Simulation summary

Ga3AlAs3Sb in R3m (+1.2% biaxial strain in the (0001) plane) was studied in DFT-HSE06, where its strain normal to the (0001) plane equals -0.523 %. Within DFT-PBEsol, Pd4CoIr7 in C2 is found to have a volume of 13.9 Å³ per atom. Within r2SCAN+D3(BJ)-ATM, C4H9NO2S in #2 is found to have a formation energy of -0.44 eV per atom. BaAg4Se3 in #63 was studied in optPBE-vdW (remark: doubtful: it includes the strain energy of another functional's geometry), where its formation energy equals -0.59 eV per atom. Within optB88-vdW, PdHF6 in #12 (+0.75% (001) biaxial strain) is found to have an energy relative to the unstrained cell of 0.242 meV/atom and a mean in-plane stress, positive in tension of 0.416 GPa. Sr3Ga in #123 was studied in PET-OMat-S (machine-learned potential) (remark: without LO-TO splitting), where its highest zone-center phonon equals 102 cm⁻¹. Within DFT-r2SCAN, TiSiC2 in #186 (ε_[11-20] = -0.75%, uniaxial) is found to have a lattice constant a of 3.182 Å, a lattice constant c of 10.69 Å, a density of 3.558 g/cm³, a mean distance to the nearest neighbour of 1.928 Å, a shortest distance from Ti to its first shell of neighbours of 1.995 Å and a longest distance from Ti to its first shell of neighbours of 2.080 Å. HgAl2Po4 in #82 (+2% (001) biaxial strain) was studied in DFT-HSE06, where its calculated band gap equals 0.83 eV. Ag2O in #166 was studied in SOGGA11, where its density of states within about 0.2 eV of the Fermi level equals 0.709 states/eV per atom. Within DFT-PBEsol, delta-K3AlF6 (+1% (001) biaxial strain) is found to have an energy relative to the unstrained cell of 0.634 meV/atom and a mean in-plane stress, positive in tension of 1.032 GPa. Within MACE-MPA-0 (machine-learned potential), Ba4Hf3O10 in #139 is found to have an elastic constant C44 of 62.68 GPa, a Poisson's ratio (Hill average) of 0.266, a longitudinal speed of sound in a polycrystal of 5.527 km/s, a transverse speed of sound in a polycrystal of 3.122 km/s and an elastic Debye temperature of 411.9 K. Mg3Y3Hg3TlIn2 in #44 ([010], [001] shear strain component = +2.25%) was studied in DFT-r2SCAN, where its mean distance to the nearest neighbour equals 3.080 Å, its shortest distance from Mg to its first shell of neighbours equals 3.035 Å and its longest distance from Mg to its first shell of neighbours equals 3.235 Å. Within DFT-r2SCAN, B2Al5P7 in #160 (remark: doubtful) is found to have an electron effective mass of 0.42 electron masses. CO2 in #136 (at 1 gigapascals) was studied in r2SCAN+rVV10 (remark: doubtful), where its volume equals 12.5 Å³ per atom. In experiments on CO2 (Pa-3) at ambient pressure, the volume is 14.82 Å³/atom (150 K, diffraction). Within TPSS, NiAu in #166 (keeping the PdAu lattice) is found to have a density of states within about 0.2 eV of the Fermi level of 1.217 states/eV per atom, a mean Fermi velocity of 3.258 10⁵ m/s, a spin polarisation near the Fermi level of -69.05 % and a largest spin moment on one atom of 0.616 μB. TiRu2MoN4 in #156 was studied in BLYP, where its density of states within about 0.2 eV of the Fermi level equals 0.714 states/eV per atom. CrB-type YSi in Cmcm (+1.5% shear strain between [001] and [010]) was studied in DFT-r2SCAN, where its mean distance to the nearest neighbour equals 2.720 Å, its shortest distance from Y to its first shell of neighbours equals 2.952 Å and its longest distance from Y to its first shell of neighbours equals 3.131 Å. Within SCAN+rVV10, B2 CaO is found to have a volume of 12.2 Å³ per atom. As measured, CaO (Fm-3m) has a volume of 13.94 Å³/atom (298 K, diffraction). RuNiAl in #63 was studied in MACE-MPA-0 (machine-learned potential), where its volume equals 12.9 Å³ per atom. Cd2Hg2SeTe3 in #156 was studied in MACE-MPA-0 (machine-learned potential), where its volume equals 35.5 Å³ per atom. CrIr5 in #65 (uud spin arrangement) was studied in MS-PBEl (remark: doubtful), where its volume equals 13.6 Å³ per atom. Within PET-OMat-S (machine-learned potential), FeHf2Ga2 in #127 is found to have a volume of 17.0 Å³ per atom. Ge6S2SeTe3 in #12 was studied in DFT-r2SCAN, where its calculated smallest direct gap equals 0.281 eV. FeAuAs4 in #10 was studied in DFT-r2SCAN (remark: doubtful: it includes the strain energy of another functional's geometry), where its formation energy equals -0.03 eV per atom. Within r2SCAN+D3(BJ), GeH3BCl5PSn in #11 (at 1 gigapascals) (remark: doubtful) is found to have a hole mass (harmonic mean over directions) of 2.341 m_e. TaRh2 in #65 (+1.5% biaxial strain parallel to (100), zero out-of-plane strain) was studied in DFT-r2SCAN (remark: doubtful), where its energy relative to the unstrained cell equals 11.73 meV/atom. W2RuCo3 in R-3m (on the lattice of Nb2RuCo3) was studied in PBEsol+DMFT, where its largest lasting moment of a d shell in the paramagnet equals 0.422 μB, its largest instantaneous moment of a d shell equals 1.540 μB and its mass enhancement of the quasiparticles equals 1.454. Within r2SCAN+SOC, trirutile-type MgTa2O6 (ε_[110] = +3%, uniaxial) is found to have an electron effective mass of 1.76 electron masses. Within DFT (LDA), C16H11IO in #1 (remark: doubtful) is found to have an electron effective mass of 4.96 electron masses. Ba2MnIn2O6 in #166 was studied in r2SCAN+rVV10, where its volume equals 16.5 Å³ per atom. Within DFT-HSE06, HfMnPd6 in #123 is found to have a density of states within about 0.2 eV of the Fermi level of 0.395 states/eV per atom, a spin polarisation near the Fermi level of -8.34 % and a largest spin moment on one atom of 4.475 μB. Within DFT-PBEsol, Ca4PbBi2O2 in #25 (remark: doubtful) is found to have a mean electronic relative permittivity of 15.52 and a long-wavelength refractive index (mean over directions) of 3.940.